First-principles data

ordered AlTe0.5Se0.25S0.25 in P3m1, +3% (0001) biaxial strain
functional: PBE+D3(BJ)
remark: without LO-TO splitting
highest optical phonon frequency at Γ: 440 cm^-1

CdHgSe2 in P-4m2
functional: MACE-MPA-0 (machine-learned potential)
Debye temperature from elastic constants: 151.9 K

Eu3GaO in Pm-3m
functional: SevenNet-0 (machine-learned potential)
ΔE_f: -1.37 eV/atom

cubic double perovskite Ba2ScTaO6, P4/mmm chemical order, 100% hetero-pairs
functional: HSEsol
theoretical electronic band gap: 4.58 eV
expt.: Ba2ScTaO6 (Fm-3m): band gap 4.66 eV (powder, diffuse reflectance)